DFT results

AuAlSTe [R3m] was studied in DFT-LDA, where its ΔEf equals -0.35 eV atom⁻¹.
LiBaAs [P6̄m2] (-1.2% isotropic strain within the (0001) plane) was studied in RPBE, where its min. optical phonon freq. at Γ (imag. as negative) equals 75.27 cm⁻¹.
Within GGA-PBE, CsAgF₃ perovskite [I4/mcm] (ε_[110] = +0.75%, uniaxial) is found to have an a-axis lattice constant of 6.577 Å, a c lattice constant of 8.761 Å, a density of 5.220 g/cc, a mean nearest-neighbour distance of 2.323 Å, a min. Ag–1NN distance of 2.087 Å and a maximum first-shell Ag–neighbour separation r_max of 2.224 Å. In experiments on unstrained CsAgF3 (I4/mcm), a = 6.489, c = 8.52 Å (powder, X-ray diffraction).
Within optB88-vdW, zinc germanium nitride [R3m] (lattice parameters set to ZnSiN₂ values) is found to have a calculated band gap of 0.00 eV. As measured, ZnGeN2 (Pna21) has a band gap of 3.4 eV (vapor-liquid-solid grown, photoluminescence).
Within GGA-PBE, Ba₄PbO₅ [I4/mmm] is found to have a directionally averaged hole effective mass (harmonic mean) of 0.460 m₀.
antiperovskite Sr₃SnO (ε_[110] = -2%, uniaxial) was studied in PBE+D3(BJ), where its calculated band gap equals 0.00 eV.
Within mBJ, Cu₂TiWO₆ [R3̄] (remark: doubtful: the gap is so narrow that the bands may be crossed or inverted) is found to have a calculated band gap of 0.12 eV.
In₈Se₅S₃ [P3m1] was studied in PBE+D3(BJ), where its ΔEf equals -0.52 eV atom⁻¹.
Within GGA-PBEsol, WRe₃B₈ [Imm2] (+2.4% isotropic strain within the (001) plane) is found to have an a-axis lattice constant of 2.960 Å, a unit cell dimension b of 15.41 Å, a c lattice constant of 4.956 Å, a density of 12.18 g/cc, a mean nearest-neighbour distance of 1.966 Å and a min. Re–1NN distance of 2.263 Å.
Within GGA-PBEsol, cubic SnTiO₃ [Pm3̄m] is found to have a mean atomic volume of 11.9 Å³ per atom.
Sn₂GeSiO₈ [P2/m] (+0.75% isotropic strain within the (001) plane) was studied in GGA-PBE, where its directionally averaged hole effective mass (harmonic mean) equals 1.525 m₀, its strain energy per atom equals 1.163 meV atom⁻¹ and its average in-plane stress (tensile positive) equals 2.362 GPa.
Within GGA-PBEsol, Na₄CuPdF₈ [P1̄] is found to have a maximum local spin moment of 0.696 μB.
CaMg₂PBi [P3m1] was studied in GGA-PBEsol, where its directionally averaged hole effective mass (harmonic mean) equals 0.202 m₀.
Within PBE0@PBE, RbCa₄AsO₃ [P6̄m2] (lattice parameters set to KCa₄AsO₃ values) is found to have a calculated band gap of 2.90 eV.
Ag₄HfS₄ [I4̄2m] was studied in PET-OMAD-S (machine-learned potential), where its min. optical phonon freq. at Γ (imag. as negative) equals 28.71 cm⁻¹.
Within HSE, Sn₃SSe₅ [P3m1] (lattice parameters set to Pt₃SSe₅ values) is found to have a calculated band gap of 0.00 eV. In experiments on unstrained Sn3SSe5 (alloy, P-3m1), the optical gap is 1.41 eV (300 K, piezoreflectance).